We ran PBE+rVV10L on Co6PtNi (space group P4/mmm) and found that its formation energy is -0.02 eV/atom.
When AlAs5Ga7P3 (space group Pm) is calculated with DFT (PBEsol), the hole mass (harmonic mean over directions) is 0.143 m_e.
When MoSe2TaTe2 (space group P3m1) is calculated with r2SCAN+D3(BJ), the density is 8.056 g/cm³, the mean distance to the nearest neighbour is 2.630 Å, the lattice constant a is 3.494 Å, the lattice constant c is 13.45 Å and the mean distance from the Ta site to its 6 nearest neighbours is 2.679 Å.
When inverse perovskite Ba3OPb (space group Pm-3m) is calculated with SevenNet-l3i5 (machine-learned potential), the longitudinal speed of sound in a polycrystal is 3.095 km/s, the transverse speed of sound in a polycrystal is 1.599 km/s and the elastic Debye temperature is 164.1 K.
When GeHfO4 (I41/a) at ambient pressure is measured, the volume is 10.34 Å³/atom (diffraction). We ran MACE-MPA-0 (machine-learned potential) on GeHfO4 (space group P-4m2) (under 5 GPa pressure) and found that its volume is 10.4 Å³/atom.
We ran DFT (PBE) on Se4VW (space group Cmmm) and found that its formation energy is -0.31 eV/atom.
When MgCdZn2Se4 (space group Pm) is calculated with DFT (PBEsol) (remark: doubtful), the mean electronic relative permittivity is 6.879 and the long-wavelength refractive index (mean over directions) is 2.623.
When ordered In0.8Al0.2N (space group C2/m) ((001)-plane biaxial strain: +2%, cell clamped out of plane) is calculated with DFT (PBEsol), the mean in-plane stress, positive in tension is 7.987 GPa.
When S4SnZr (space group P3m1) (sheared by +4.5% between the [1-100] and [0001] axes) is calculated with HSE06@PBE, the calculated band gap is 1.81 eV.
We ran PET-OMat-S (machine-learned potential) on Co3GeIrSi3 (space group R3) and found that its bulk modulus is 201 GPa.
When As4Ca2GeTi (space group I-4) is calculated with DFT (PBEsol), the density is 4.258 g/cm³, the mean distance to the nearest neighbour is 2.571 Å, the lattice constant a is 7.076 Å, the lattice constant c is 7.794 Å and the mean distance from the As site to its 2 nearest neighbours is 2.436 Å.
When Ga8Y3 (space group Immm) is calculated with PET-OMat-S (machine-learned potential), the formation energy is -0.53 eV/atom.
When ordered Ga0.5Al0.5Bi (space group P3m1) is calculated with PET-OMat-S (machine-learned potential), the lowest optical phonon at the zone centre (negative if imaginary) is 28.72 cm⁻¹.
When CdF6Sn (space group R-3) is calculated with DFT (r2SCAN), the electron effective mass is 0.54 m_e.
When Hf3N8W5 (space group Pmm2) is calculated with DFT (PBEsol), the volume is 10.4 Å³/atom.
In experiments on unstrained Si3N4 (P31c), the optical gap is 5.6 eV (powder, diffuse reflectance edge). When alpha-Si3N4 (space group P31c) (+3% biaxial strain in the (11-20) plane) is calculated with GFN1-xTB (tight binding), the calculated smallest direct gap is 4.606 eV.
When GeSi2 (space group Imm2) ((001)-plane biaxial strain: +1.6%, cell clamped out of plane) is calculated with DFT (r2SCAN), the energy relative to the unstrained cell is 6.613 meV/atom and the mean in-plane stress, positive in tension is 3.180 GPa.
When CoMnNi (space group P3m1) (-3% (0001) biaxial strain) is calculated with DFT (LDA) (remark: doubtful), the magnetic moment is 0.00 μB/atom.
We ran PBE+D3(BJ) on AgGaSSe (space group P-6m2) (remark: without LO-TO splitting) and found that its highest zone-center phonon is 333 cm-1.
When AlN3ScY (space group P3m1) (+1.6% strain applied along the [1-100] axis) is calculated with DFT (PBE), the hole mass (harmonic mean over directions) is 0.431 m_e, the energy relative to the unstrained cell is 2.081 meV/atom and the uniaxial stress, positive in tension is 3.665 GPa.
When ordered Zr0.5Ti0.5O2 (space group Pmn2_1) (sheared by +4.5% between the [100] and [010] axes) is calculated with DFT (r2SCAN), the energy relative to the unstrained cell is 2.353 meV/atom and the shear stress is 0.888 GPa.
We ran DFT (PBEsol) on SrMg2Bi2 (space group P-3m1) and found that its lattice constant a is 4.792 Å, its lattice constant c is 7.888 Å, its density is 5.865 g/cm³, its mean distance to the nearest neighbour is 3.025 Å, its shortest distance from Bi to its first shell of neighbours is 2.932 Å and its longest distance from Bi to its first shell of neighbours is 2.964 Å.
When brownmillerite In2O5Sr2 (space group Ima2) is calculated with HSE06@PBE, the calculated band gap is 2.19 eV.
We ran DFT (PBEsol) on BCCo2Fe2 (space group Pm) (+3% strain applied along the [100] axis) and found that its longest distance from C to its first shell of neighbours is 1.919 Å and its mean transverse strain is -1.252 %.
We ran DFT (r2SCAN) on GaIn2Sb3 (space group Cc) (+0.5% (010) biaxial strain) and found that its volume is 33.2 Å³/atom.
When Li7O6Ta (space group R3) is calculated with HSE06@PBE, the calculated band gap is 6.38 eV.
When Ba2NbO6Sc (space group P4/mmm) ((001)-plane biaxial strain: -3%, cell clamped out of plane) is calculated with PET-OMat-S (machine-learned potential), the energy relative to the unstrained cell is 32.07 meV/atom and the mean in-plane stress, positive in tension is -12.81 GPa.
Measurements on CaCsF3 (Pm-3m) find a shear modulus of 30.6 GPa (Voigt average of measured elastic constants), a C11 of 102 GPa, a C12 of 25.3 GPa and a C44 of 25.5 GPa. When cubic perovskite CaCsF3 (space group Pm-3m) is calculated with DFT (LDA), the shear modulus (Hill average) is 33.84 GPa, the Young's modulus (Hill average) is 86.64 GPa, the elastic constant C11 is 133.8 GPa, the elastic constant C12 is 31.58 GPa and the elastic constant C44 is 25.53 GPa.
When L12 YPt3 (space group Pm-3m) is calculated with MACE-MPA-0 (machine-learned potential), the lowest optical phonon at the zone centre (negative if imaginary) is 93.60 cm⁻¹.
When MgN2Sn (space group P3m1) is calculated with DFT (PBEsol), the density is 5.058 g/cm³, the mean distance to the nearest neighbour is 2.046 Å, the lattice constant a is 3.420 Å, the lattice constant c is 5.543 Å and the mean distance from the Sn site to its first shell of neighbours is 1.994 Å.
We ran GW (G0W0 from PBE) on ordered Sn0.75Si0.25O2 (space group R-3) and found that its calculated smallest direct gap is 2.674 eV.
Experiment gives SiC (P63mc) a volume of 10.34 Å³/atom (diffraction). We ran PW91 on 2H-SiC (space group P63mc) and found that its volume is 10.6 Å³/atom.